First-principles data

Compound & Space group & expt. & Theory & Result \\
\hline
orthorhombic Ti$_2$PdPt$_5$ & No. 55 & - & r2SCAN meta-GGA & DOS at the Fermi level 0.21 per eV per atom \\
trigonal silver hexacyanocobaltate & No. 162 & - & r2SCAN meta-GGA & average Ag Bader charge 0.65 e; average Co Bader charge 1.03 e; average C Bader charge 0.94 e; average N Bader charge -1.44 e \\
tetragonal MgAu$_5$Zn & No. 123 & - & r2SCAN meta-GGA & DOS at the Fermi level 0.32 per eV per atom \\
tetragonal CrPaSi$_2$O$_8$ & No. 119 & - & r²SCAN+U & E$_{form}$ -3.01 eV atom⁻¹ \\
Na2Ca3NpS6 & C2/m & - & r²SCAN shifted to the HSE06 gap & index of refraction for b-polarized light (589 nm) 2.21; index of refraction at 9° to the a-axis for a wavelength of 589 nm 2.23; index of refraction at 589 nm almost perpendicular to the ab-plane 2.29 \\
orthorhombic MnCoAlSi & No. 47 & - & r2SCAN meta-GGA & magnitude of the Co quadrupole coupling constant 16.8 MHz; highest nuclear quadrupole resonance frequency of cobalt 3.58 MHz; principal component of the electric field gradient at the aluminum site 1.09 ×10²¹ V/m²; asymmetry parameter η of the Al EFG tensor 0.66; magnitude of the Al quadrupole coupling constant 3.86 MHz; highest nuclear quadrupole resonance frequency of aluminum 1.08 MHz \\
BaLaI5 & P21/m & - & r²SCAN+rVV10 & average Ba Bader charge 1.49 e; average La Bader charge 1.87 e; average I Bader charge -0.67 e \\
Cs3Ce3SnSe8 & R-3m & - & r²SCAN+rVV10 & cell volume per atom 35.6 Å^3/atom \\
CaLa5In4 & P4/mmm & - & r2SCAN meta-GGA & average atomic basin volume of calcium from Bader analysis 23.1 Å³; average atomic basin volume of lanthanum from Bader analysis 31.0 Å³; average atomic basin volume of indium from Bader analysis 36.9 Å³ \\
hexagonal CrRhAs & No. 189 & ordered moment = 2.21 μB (for Cr, 3.5 K, neutron powder diffraction) & r2SCAN meta-GGA & largest on-site spin moment (sphere-integrated) 3.42 Bohr magnetons \\
orthorhombic LuNiSi$_2$ & No. 63 & - & r2SCAN meta-GGA & bare intraband plasma frequency ħω_p 4.94 eV; lowest principal unscreened plasma frequency 4.02 eV; lowest plasmon energy 17.93 eV; fraction of incident sunlight absorbed by an opaque specimen 45 %; light transmittance τ$_v$ of a 10 nm layer 26 %; width of the hyperbolic region 0.00 eV \\
triclinic Bi$_2$Se$_4$Cl$_7$ & No. 2 & - & r²SCAN+rVV10 shifted to the HSE06 gap & RI (long-wavelength limit) 2.38; clamped-ion dielectric permittivity ε(∞) 5.68; index of refraction n for 589 nm light 2.16; static electronic birefringence 0.225; birefringence at 589 nm 0.622; direct absorption onset at α = 1 μm⁻¹ 1.64 eV \\